Computed values

crystal; symmetry; case; method; remark; result; measured
cadmium magnesium zinc oxide (Cd4Mg3ZnO8); P1; -; GGA-PBEsol; -; "hole effective mass m_h* harmonically averaged over directions 0.533 mₑ; E_mix (ref. CdZnO2 and CdMgO2, both Cm) -0.725 meV per atom"; -
strontium iridium platinum germanide (Sr2IrPt3Ge4); P-4m2; point defect Sr_i[0], vs. pure elements, 30 atoms/cell; PET-MAD-S 1.6 (machine-learned potential); -; energy of formation 3.85 eV; -
Pd7InBi2Te2; I4/mmm; neutral Pd vacancy (10-fold site), 24-atom cell, from the pure elements; PET-OMAD-S (machine-learned potential); -; energy of formation 1.20 eV; -
lanthanum copper cobalt phosphide (LaCuCoP2); I-4m2; (100) surface plane, 7.9 Å thick film; HSE; doubtful: it includes the strain energy of another functional's geometry; γ_surf 1.13 J/m2; -
WC-type NbN; -; point defect Pt_Nb, substitution level 1/18; PET-MAD-S 1.6 (machine-learned potential); -; substitution energy 5.24 eV; -
double perovskite Ca2FeOsO6; P21/c; -; HSE; doubtful: the run may have ended in a false, metastable or unconverged electronic or spin state; calculated band-gap energy 1.14 eV; band gap = 1.2 eV
intermetallic Rh2Pd13; P-1; point defect Ag_Rh, substitution level 1/4; HISS; doubtful; "total spin magnetic moment of the cell 15.78 Bohr magnetons; largest local magnetic moment (spin contribution) 1.797 Bohr magnetons"; -
magnesium vanadium oxide (MgVO3); Cmcm; point defect W_V, substitution level 1/8; GGA-PBEsol; -; substitution energy 3.02 eV; -
Hf3SnS4Se4; P3m1; -; HSE06+D3(BJ); -; "calculated widest DOS gap near the Fermi level E_F 1.314 eV; calculated electronic gap between occupied and empty levels 1.314 eV"; -
scandium zinc selenide (Sc6ZnSe5); C2/m; point defect V_Sc[0] (site 2 of 2), 36-site supercell; vdW-DF2; -; density of states within about 0.4 eV of the Fermi energy 0.484 states/eV per atom; -
Hf2CoAu; P21/m; (010) surface, 8.3 Å film; HSEsol; -; calculated band-gap energy 0.00 eV; -
Fr3OI; P6_3/mmc; point defect N_O, substitution level 1/6; HSE; -; "calculated widest DOS gap near the Fermi level E_F 1.217 eV; calculated electronic gap between occupied and empty levels 1.217 eV; total spin magnetic moment of the cell 1 Bohr magnetons; largest local magnetic moment (spin contribution) 0.597 Bohr magnetons"; -
magnesium cadmium zinc oxide (Mg3CdZn3O7); Cm; -; evGW0@r2SCAN; -; "calculated widest DOS gap near the Fermi level E_F 3.248 eV; calculated electronic gap between occupied and empty levels 3.248 eV"; -
Ag3Zn2F8; C2/m; -; PET-MAD-S 1.6 (machine-learned potential); -; "isotropic shear modulus μ (Hill approximation) 11.08 GPa; VRH-averaged elastic modulus E 29.90 GPa; VRH Poisson's ratio 0.349; v_L (polycrystal) 2.982 km/s; v_t (polycrystal) 1.436 km/s; elastic Debye temperature θ_D 197.5 K"; -
scandium selenide (Sc2Se); -; (100)-oriented slab, around 7 Å in thickness; GGA-PBEsol; -; work function Φ 3.50 eV; -
ZnGaBi; F-43m; (110) surface, 9.3 Å film; r²SCAN; -; E_vac − E_VBM 4.14 eV; -
rubidium iridium fluoride (Rb2IrF6); Fm-3m; -; optB88-vdW; doubtful: the average over energy may be far from the value at the Fermi level itself, and can even change the other way; "density of states within about 0.4 eV of the Fermi energy 0.612 states/eV per atom; spin polarization P close to the Fermi level -50.54 %"; -
Cd3Al2GaBi3Te3; Cm; -; r²SCAN; -; "average distance from Al to its 4 nearest neighbors 2.742 Å; average distance from Ga to its 4 nearest neighbors 2.741 Å"; -
Ga2Al2TeSe5; P1; -; GGA-PBEsol; -; volume per atom 25.4 Å3/atom; -
sodium oxide (NaO3); Imm2; (110) surface plane, 13.4 Å thick film; HISS; -; calculated band-gap energy 0.00 eV; -
orthorhombic WP2; -; (100) surface plane, 4.7 Å thick film; rev-vdW-DF2; -; work function Φ 4.79 eV; -
SnSiGe2; Pmm2; -; SCAN; doubtful: the k-points may have missed a band edge, or a crossing of bands; calculated electronic gap between occupied and empty levels 0.071 eV; -
MgZnSi2O6; C2/c; In substituting for Zn, 1 in 4; DD-PBE0; -; "calculated widest DOS gap near the Fermi level E_F 4.210 eV; calculated electronic gap between occupied and empty levels 2.380 eV; total spin magnetic moment of the cell 1 Bohr magnetons; largest local magnetic moment (spin contribution) 0.260 Bohr magnetons"; -
Ru2GeSi; P2_1; (001) surface plane, 9.5 Å thick film; r²SCAN; -; γ_surf 2.31 J/m2; -